First-principles data

Calculations on CdAs$_2$ (I4$_1$22) ((001) plane strained biaxially by +1%) with PW91 yield a volume of 27.0 Å³ per atom.
With PBE, we obtain for ordered In$_{0.875}$Al$_{0.125}$N (Pm) ((001) plane strained biaxially by +0.5%) a volume of 15.4 Å³ per atom.
Calculations on Na$_2$Au (I4/mcm) with revPBE yield a volume of 26.9 Å³ per atom. Experiment gives it a volume of 25.31 Å³/atom (diffraction).
Calculations on CoAgNi$_2$Ge$_4$ (Pm) with PBEsol yield a volume of 14.1 Å³ per atom.
With EAM (force field), we obtain for FePtNi$_2$ (Pmma) ((100) plane strained biaxially by -1.5%) a volume of 11.5 Å³ per atom.
Calculations on body-centered cubic W ((110) plane strained biaxially by -1.5%) with EAM (force field) yield a volume of 15.2 Å³ per atom. In the lab, unstrained W (Im-3m) shows a volume of 15.85 Å³/atom (diffraction).
Calculations on ThFeSe$_3$ (Cmcm) with SevenNet-l3i5 (machine-learned potential) yield a volume of 20.5 Å³ per atom.
Calculations on monteponite (CdO) with PBEsol yield a volume of 13.0 Å³ per atom. Measurements on it find a volume of 12.94 Å³/atom (diffraction).
With MACE-MPA-0 (machine-learned potential), we obtain for ordered Pd$_2$Ge$_{0.5}$Si$_{0.5}$ (P$\bar{6}$m2) a volume of 14.9 Å³ per atom.
Calculations on LaAlO3 (I4/mcm) with PET-MAD-S 1.6 (machine-learned potential) yield a volume of 10.8 Å³ per atom. Experiment gives LaAlO3 (Pm-3m) a volume of 11.08 Å³/atom (diffraction).
Calculations on ordered W$_{0.8}$Mo$_{0.2}$ (C2/m) ((100) plane strained biaxially by +0.8%) with EAM (force field) yield a volume of 16.0 Å³ per atom.
With PBE, we obtain for Y2CN (R-3m) a volume of 15.6 Å³ per atom.
Calculations on RuAl2 (I4/mmm) (at 10 GPa) with PET-OMat-S (machine-learned potential) yield a volume of 13.3 Å³ per atom.
With PET-OMat-S (machine-learned potential), we obtain for MgHg5S6 (Cm) a volume of 26.3 Å³ per atom.
With PBE, we obtain for ordered Sn$_{0.5}$Ge$_{0.5}$InO$_3$ (P$\bar{6}$m2) (P = 16 GPa) a volume of 12.3 Å³ per atom.
With PET-OMAD-S (machine-learned potential), we obtain for BaCd$_4$La (F$\bar{4}$3m) (uniaxially strained by +1.5% along [001]) a volume of 26.8 Å³ per atom.